## potassium tetrafluoroiodate(III) [I4/mcm]
r2SCAN+rVV10 results
volume: 18.4 Å³ per atom

## K4 Mg1 Sb2 [R-3m]
PBE results
volume: 46.5 Å³ per atom

## Cr2 Cs1 F5 [C2/c]
r2SCAN+U results
volume: 16.8 Å³ per atom

## Br1 Cl1 Pd1 [C2]
r2SCAN+rVV10 results
volume: 25.0 Å³ per atom

## Nb1 Sb1 Ti1 [I4/mmm]
PBE results
volume: 19.7 Å³ per atom

## Ge2 Na1 O6 Sc1 [Pmc21], spin-paired calculation
r2SCAN results
volume: 9.7 Å³ per atom
expt.: Ge2 Na1 O6 Sc1 (C2/c): volume 12.38 Å³/atom (293 K, diffraction)

## Al3 Cu7 Mg6 Si2 [C2/m]
r2SCAN results
volume: 14.8 Å³ per atom

## Lu1 O6 Sc1 Tm2 [R3]
r2SCAN results
volume: 13.2 Å³ per atom

## La1 O1 Se1 [Cmce]
r2SCAN+rVV10 results
volume: 20.7 Å³ per atom

## S5 Sn1 Tb2 [Pbam]
r2SCAN results
volume: 21.0 Å³ per atom
expt.: volume 20.64 Å³/atom (293 K, diffraction)

## Er1 Ga3 [Pm-3m]
PBE results
volume: 19.2 Å³ per atom
expt.: volume 18.67 Å³/atom (diffraction)

## LaPO4 [Cmcm]
r2SCAN results
volume: 14.0 Å³ per atom
expt.: LaPO4 (P21/c): volume 12.74 Å³/atom (diffraction)

## silver(I) sulfide [I41/amd]
r2SCAN+D4 results
volume: 20.1 Å³ per atom
expt.: Ag2S (P21/c): volume 17.97 Å³/atom (diffraction)

## Cl6 Fe1 K3 Na1 [P21/m]
r2SCAN+U+rVV10 results
volume: 40.1 Å³ per atom
expt.: Cl6 Fe1 K3 Na1 (R-3c): volume 26.28 Å³/atom (diffraction)

## Cd1 Pb1 Te4 Tl2 [I222]
r2SCAN+rVV10 results
volume: 31.1 Å³ per atom

## Ti3Ta2Os5 [P4/mmm]
PBE results
volume: 15.3 Å³ per atom

## Ca1 Pb1 Zn1 [P63mc]
r2SCAN results
volume: 24.8 Å³ per atom

## Ba2MnIF5 [C2/m]
HSE06 results
volume: 20.3 Å³ per atom

## Mg2Ni3O8 [C2/m], no spin
r2SCAN results
volume: 9.6 Å³ per atom

## Ge1 Li1 O6 Re1 [P312]
r2SCAN results
volume: 11.1 Å³ per atom

## Co3 F12 Pd1 [C2/c]
r2SCAN+U results
volume: 12.1 Å³ per atom

## B10 Sc6 Sn1 [P-6m2], spin-paired calculation
PBE results
volume: 11.5 Å³ per atom

## Ca2 Fe1 Hg2 O5 [R3m]
r2SCAN+U results
volume: 16.0 Å³ per atom

## Ba2EuO2I2 [I4/mmm]
r2SCAN+rVV10 results
volume: 27.9 Å³ per atom

## calcium metagermanate perovskite [Pnma]
r2SCAN results
volume: 10.4 Å³ per atom
expt.: volume 10.32 Å³/atom (diffraction)

## UTc2Al [Fm-3m]
PBE results
volume: 16.9 Å³ per atom

## Gd2MgSe4 [I-42d]
r2SCAN results
volume: 28.4 Å³ per atom

## lithium beryllium phosphate [I-4]
r2SCAN0 results
volume: 9.6 Å³ per atom

## Y3Mg2Al9 [Immm]
PBE results
volume: 20.4 Å³ per atom

## Cr3 Gd2 Pt15 [R-3m]
r2SCAN results
volume: 15.9 Å³ per atom

## Li1 Sb5 U3 [P63/mcm]
r2SCAN+rVV10 results
volume: 25.1 Å³ per atom

## B1 Li1 Ni3 [Pm-3m]
r2SCAN results
volume: 10.7 Å³ per atom